First-principles data

compound, space group, case, lab value, theory, computed lowest direct band-gap energy E_dir [eV]
GaInN2, "P3m1, #156", -, "In0.5Ga0.5N (alloy, wurtzite, P63mc): band gap = 1.75 eV (film, 295 K, optical absorption)", PBE0, 2.150
SiGe, "Cm, #8", -1.6% biaxial strain in the (010) plane, -, HSE06, 1.512
Mg3Zn3S5Se, "P3m1, #156", -0.75% uniaxial strain along [11-20], -, HSE06@PBE, 2.852
In4Se3S, P3m1, -, -, HSE06@PBE, 0.988